First-principles data

According to DFT (PBE), a two-dimensional crystal of TiSSe has a mean distance to the nearest neighbour of 2.461 Å, a height between the outermost atoms of 3.154 Å, a lattice constant a of 3.474 Å, a lattice constant b of 6.021 Å and a mean distance from the Ti site to its 6 nearest neighbours of 2.497 Å. At the MACE-MPA-0 (machine-learned potential) level, TiWAl₁₀ (#149) shows an energy of formation of -0.2 eV/atom. According to PET-OMat-S (machine-learned potential), KI (Fm-3m) (at 3 GPa) has a volume of 39 Å³/atom. Measurements on KI (Fm-3m) at ambient pressure find a volume of 44.09 Å³/atom (diffraction). According to DFT (PBEsol), ScInO₃ (#161) has an energy of formation of -2.6 eV/atom. At the WC level, yttrium monoaluminate (#167) (external pressure of 2 GPa) shows a volume of 10 Å³/atom. Experiment gives YAlO3 (P63/mmc) at ambient pressure a volume of 12.34 Å³/atom (diffraction). At the PBE+U level, Ca₂IrNiO₆ (#14) shows a net moment of 0.0 μB/atom. According to PBE+D3(BJ), WMo₃S₅Se₃ (#6) ([010] axis strained uniaxially by +1%) (remark: without LO-TO splitting) has a top optical phonon of 437 cm-1. According to r2SCAN meta-GGA, a two-dimensional crystal of Mo₃ReS₈ has a density of states within about 0.2 eV of the Fermi level of 0.282 states/eV per atom. At the DFT (PBEsol) level, ordered Rb₀.₇₅Li₀.₂₅Ge (#62) (in the unit cell of K₃LiGe₄) shows a mean electron mass of 0.35 m_e. At the r2SCAN meta-GGA level, Cu3Sb2P4 (P-43m) shows a volume of 21 Å³/atom. According to DFT (PBEsol), SrAl₂B₂O₇ (#155) has an energy of formation of -2.9 eV/atom. According to PET-MAD-S 1.6 (machine-learned potential), OsGe (#198) (in the unit cell of OsSi) has a lowest optical phonon at the zone centre (negative if imaginary) of 91.78 cm⁻¹. At the PBE+D3(BJ) level, Cd₂HgZnS₄ (#156) (biaxially strained by -0.8% in the (0001) plane) shows a volume of 24 Å³/atom. At the HSE06 hybrid DFT level, defect chalcopyrite cadmium indium telluride ([001] axis strained uniaxially by +0.8%) shows a calculated smallest direct gap of 1.545 eV. As measured, unstrained CdIn2Te4 (I-4) has a smallest direct gap of 1.25 eV. According to DFT (PBE), B20 NiSi (P213) (+1.5% uniaxial strain along [110]) has a volume of 12 Å³/atom. Measurements on unstrained NiSi (Pnma) find a volume of 12.15 Å³/atom (diffraction). According to rSCAN, beta-cobalt monoaluminide has a density of states within about 0.2 eV of the Fermi level of 0.410 states/eV per atom, a mean Fermi velocity of 3.776 10⁵ m/s, a spin polarisation near the Fermi level of 61.16 % and a largest spin moment on one atom of 0.216 μB. According to optB86b-vdW, elemental tin (#206) has a density of states within about 0.2 eV of the Fermi level of 0.320 states/eV per atom. According to DFT (PBEsol), Cd3Se2Te (Cmc21) (-3.6% uniaxial strain along [100]) has a longest distance from Te to its first shell of neighbours of 2.803 Å and a mean transverse strain of 1.236 %. According to PBE+D3(BJ), AlB₅N₆ (#155) ([112̄0] axis strained uniaxially by -0.8%) has a hole mass (harmonic mean over directions) of 1.006 m_e, an energy relative to the unstrained cell of 1.307 meV/atom and a uniaxial stress, positive in tension of -5.328 GPa. At the r2SCAN meta-GGA level, AlSc2N3 (P-3m1) shows a calculated smallest direct gap of 2.284 eV. At the DFT (PBE) level, Ga3PSb2 (C222) shows an energy of formation of -0.2 eV/atom. According to r2SCAN meta-GGA, MgRh₂Al (#225) (remark: without LO-TO splitting) has a top optical phonon of 346 cm-1. At the GFN1-xTB (tight binding) level, wurtzite gallium monoarsenide (#186) shows a volume of 24 Å³/atom. As measured, GaAs (F-43m) has a volume of 22.59 Å³/atom (diffraction). According to vdW-DF-cx, GeSi2N4 (Pm) (+1% biaxial strain in the (001) plane) has a hole mass (harmonic mean over directions) of 1.127 m_e.